Q: What does r²SCAN+U give for Li2SnO3 (C2/c)?
A: The energy of formation is -2.13 eV per atom.

Task: estimate the r²SCAN+U result for F4FeNa (P21/c, #14).
Answer: energy of formation -2.79 eV per atom

Q: What does HSE06 give for CsAu2Sb (I41/amd)?
A: The energy of formation is -0.37 eV per atom.

Measurements on CaSi (Cmcm) find a formation enthalpy of -99.21 kJ/mol, or -0.5141 eV/atom (powder, 298 K, Knudsen effusion mass spectrometry and microbalance).
Q: What does r²SCAN+rVV10 give for CrB-type CaSi?
A: The energy of formation is -0.62 eV per atom.

Task: estimate the HSEsol result for AlCNSi (P3m1, #156).
Answer: energy of formation -0.92 eV per atom

Q: What does r²SCAN+U give for Li7Ni3O10 (C2/m, #12)?
A: The energy of formation is -1.55 eV per atom.

Task: estimate the r²SCAN result for GdSn2 (Cmcm, #63).
Answer: energy of formation -0.62 eV per atom

Experimentally, Al2O3 (α, R-3c) has a formation enthalpy of -1675.7 kJ/mol, or -3.4735 eV/atom.
Task: estimate the HSE06 result for bixbyite Al2O3 (Ia-3, #206).
Answer: energy of formation -3.12 eV per atom